Calculated properties

formula & space group & system & functional & remark & result & expt. \\
\hline
cubic Ba$_{2}$RuAlO$_{6}$ & Fm$\bar{3}$m, no. 225 & applied [110]–[001] shear of +4.5% & r²SCAN+SOC & not the ground state & maximum site-projected spin moment 1.900 μB; maximum absolute site-resolved orbital moment m$_{orb}$ 0.022 μB & - \\
orthorhombic CaCoOS & Cmc2$_{1}$, no. 36 & applied [010]–[100] shear of +4.5% & vdW-DF-cx & - & maximum site-projected spin moment 2.087 μB & unstrained CaCoOS (P63mc): ordered moment 2.72 μB (for Co, 8 K, neutron powder diffraction) \\
CsNaCrCl6 & P312 & - & DFT-HSE06 & - & maximum site-projected spin moment 2.764 μB & - \\
rhombohedral CaVO$_{2}$ & R$\bar{3}$m, no. 166 & - & DFT-HSE06 & not the ground state & maximum site-projected spin moment 2.426 μB & - \\
rhombohedral AgErS$_{2}$ & R$\bar{3}$m, no. 166 & lattice parameters set to KErS$_{2}$ values & HSEsol & - & maximum site-projected spin moment 2.999 μB & - \\
CdCoS2 & P-4m2 & - & SOGGA & not the ground state & maximum site-projected spin moment 2.341 μB & - \\
rhombohedral RbOsF$_{6}$ & R$\bar{3}$m, no. 166 & - & DFT-HSE06 & - & maximum site-projected spin moment 1.726 μB & - \\
tetragonal Rb$_{2}$MnCl$_{4}$ & I4/mmm, no. 139 & - & DFT-PBEsol & - & maximum site-projected spin moment 4.328 μB & ordered moment 4.4 μB (tetragonal, for Mn, 4.2 K) \\
trigonal LiFeF$_{6}$ & P312, no. 149 & lattice parameters set to LiRuF$_{6}$ values & DFT-PBEsol & doubtful: two programs disagree under PBEsol & maximum site-projected spin moment 2.222 μB & - \\
Cu2MnSnS4 & I-4 & on the lattice of Cu2MgSnS4 & DFT-HSE06 & - & maximum site-projected spin moment 4.373 μB & unstrained Cu2MnSnS4 (I-42m): ordered moment 4.28 μB (single crystal, for Mn, 2 K, single-crystal neutron diffraction) \\
monoclinic RuAlO$_{4}$ & P2$_{1}$/c, no. 14 & - & HSE12s & - & maximum site-projected spin moment 0.639 μB & - \\
monoclinic CoC$_{2}$N$_{2}$S$_{2}$ & C2/m, no. 12 & pressurized to 2 GPa & r²SCAN+rVV10 & - & maximum site-projected spin moment 2.458 μB & CoC2N2S2 (C2/m) at ambient pressure: ordered moment 3.018 μB (for Co, 1.5 K, powder neutron diffraction) \\